Calculated properties

In the lab, IrO2 (P42/mnm) shows a volume of 10.68 Å³/atom (diffraction). PBE predicts that pyrite-type iridium(IV) oxide has a cell volume per atom of 10 A^3/atom.
MACE-MPA-0 (machine-learned potential) gives Zn8S7Te [P3m1, no. 156] (+2.4% uniaxial strain along [11-20]) a cell volume per atom of 21 A^3/atom.
PET-OMat-S (machine-learned potential) predicts that SnGe5Se6 [Pm] (-0.5% biaxial strain in the (001) plane) has a cell volume per atom of 25 A^3/atom.
PET-OMat-S (machine-learned potential) predicts that B2 HgLi (+0.75% uniaxial strain along [110]) (remark: without LO-TO splitting) has a highest phonon wavenumber at q = 0 (without LO–TO splitting) of 246 cm⁻¹.
PBE gives ZnSnO3 [R32] (-2.4% biaxial strain in the (0001) plane) a relative change in the (0001) interplanar spacing of 2.044 %.
PET-OMAD-S (machine-learned potential) gives HgBeS2 [P4/mmm] (remark: without LO-TO splitting) a highest phonon wavenumber at q = 0 (without LO–TO splitting) of 351 cm⁻¹.
HSE06@PBE gives PbAg2GeTe4 [Ama2, no. 40] a theoretical smallest valence-to-conduction band gap at the same k-point of 1.031 eV.
revPBE gives Ga3N2As [I-4m2] a cell volume per atom of 16 A^3/atom.
PBE predicts that PdNiAg2 [Pmmm] has a net spin moment of 0.1 Bohr magnetons per atom.
As measured, GeO2 (P42/mnm) has a band gap of 4.68 eV (rutile). HSEsol predicts that tetragonal germanium(IV) oxide has a theoretical Eg of 3.5 eV.
PBE0 gives MnPS3 (manganese thiophosphate) [C2/m, no. 12] (+2.25% uniaxial strain along [010]) a net spin moment of 0.0 Bohr magnetons per atom.
LDA gives Ga7CCl12 [R-3] a density of states within about 0.4 eV of the Fermi energy of 0.154 states/eV per atom.